Crystal & Space group & System & Functional & Remark & Result & experimental value \\
\hline
nickeline (NiAs) & P63/mmc & (11-20) surface, 7.3 Å film & r2SCAN & - & density of states N(E) averaged over approximately E$_{F}$ ± 0.4 eV 0.560 states/eV per atom & - \\
AuNaTe & P6$_{3}$/mmc & - & HSEsol & - & computed VBM–CBM gap 0.00 eV & - \\
NbMoAs4 & C2/m & (100) surface, 8.4 Å film & PBE & - & work function Φ 4.72 eV & - \\
In$_{2}$SSe & R3m & 2D sheet, 4 layers & BLYP+D3 & doubtful & valence band maximum below the vacuum level 5.48 eV & - \\
(110)-oriented AlCoCu surface & F$\bar{4}$3m & 7.9 Å film & r2SCAN & doubtful: the cells may differ in a second way, such as a distortion that only some of them made, so their differences needn't come from the stated change & work function Φ 3.88 eV & - \\
(110)-oriented Cl$_{2}$FeH$_{4}$O$_{2}$ surface & C2/m & 17.3 Å film & r2SCAN & doubtful: the cell isn't fully relaxed & largest atomic spin magnetic moment 3.646 μ_B & - \\
(11$\bar{2}$0)-oriented Al$_{2}$CS surface & R3m & 8.6 Å film & PET-OMAD-S (machine-learned potential) & - & γ$_{surf}$ 1.26 J/m2 & - \\
CO2 & P3121 & Ge substituting for C, 1 in 9 & PBE0@PBE & - & computed maximum gap around the Fermi energy 8.323 eV; computed E$_{gap}$ (HOMO-LUMO) 8.323 eV & - \\
NiO$_{4}$Pt & C2/m & 2D sheet, 1 layer & PBE+D3(BJ) & - & computed VBM–CBM gap 0.54 eV & - \\
HfTaNbC3 & P3m1 & (11-20) surface, 6.4 Å film & PBEsol & - & work function Φ 3.99 eV & - \\
(100)-oriented FeB-type titanium monosilicide surface & - & 9.7 Å film & rVV10 & doubtful: it includes the strain energy of another functional's geometry & γ$_{surf}$ 2.53 J/m2 & - \\
(001)-oriented pyrite-type osmium(IV) sulfide surface & - & 5.7 Å film & LDA & - & valence band maximum below the vacuum level 5.18 eV & - \\
Pt$_{5}$Rh$_{3}$ & I4/mmm & - & PBEsol & - & computed VBM–CBM gap 0.00 eV & - \\
Ba4Sc2TaNbO12 & I4/mmm & - & LDA & - & energy of mixing ΔE$_{mix}$ (reference states: Ba$_{2}$ScTaO$_{6}$ and Ba$_{2}$ScNbO$_{6}$, both in space group P4/mmm) 0.023 meV/atom & - \\
HfN$_{5}$Nb$_{2}$TaZr & Imm2 & - & r2SCAN & doubtful: the cell and its end members may not have kept one structure & energy of mixing ΔE$_{mix}$ (reference states: Zr$_{2}$TaNb$_{2}$N$_{5}$ and Hf$_{2}$TaNb$_{2}$N$_{5}$, both in space group Imm2) -0.498 meV/atom & - \\
α-cristobalite SiO2 & P41212 & (100) surface, 7.6 Å film & optB86b-vdW & - & electron affinity χ 2.75 eV & SiO2 (amorphous): electron affinity 0.9 eV (300 K, approximate) \\
2H β-gallium(II) selenide & - & 2D sheet, 3 layers & PBEsol+D3(BJ) & - & computed VBM–CBM gap 1.30 eV & GaSe (P63/mmc): band gap 3.5 eV (film, doped, 1 layer, 77 K, scanning tunnelling spectroscopy) \\
BiSbSeTe$_{2}$ & - & neutral missing Te atom (next to 2 Bi and 1 Sb) in a sheet, 20-atom cell & r2SCAN & doubtful & valence band maximum below the vacuum level 4.83 eV & - \\
Ru (ruthenium metal) & - & (10$\bar{1}$0) slab, 14.1 Å film & PW91 & - & density of states N(E) averaged over approximately E$_{F}$ ± 0.2 eV 1.219 states/eV per atom & - \\
(010)-oriented HfSi$_{4}$Ti surface & Amm2 & 7.2 Å film & PET-OMAD-S (machine-learned potential) & - & γ$_{surf}$ 2.02 J/m2 & - \\
Fe2CoPt3Ni2 & R3m & - & PBE & doubtful: the cell and its end members may not have kept one structure & energy of mixing ΔE$_{mix}$ (reference states: FeCo$_{2}$Ni and FePt$_{2}$Ni, both in space group R3m) 28.25 meV/atom & - \\
PtTe & R$\bar{3}$m & 2D sheet, 1 layer & r2SCAN & doubtful: it includes the strain energy of another functional's geometry & formation energy -0.33 eV/atom & - \\
Ni$_{2}$Th & Fd$\bar{3}$m & neutral missing Th atom, 24-atom cell, Th-rich & r2SCAN & - & formation energy E$_{f}$ -1.47 eV & - \\
(001)-oriented AlGaInN$_{3}$ surface & P2$_{1}$ & 4.9 Å film & PBEsol & - & γ$_{surf}$ 2.07 J/m2 & - \\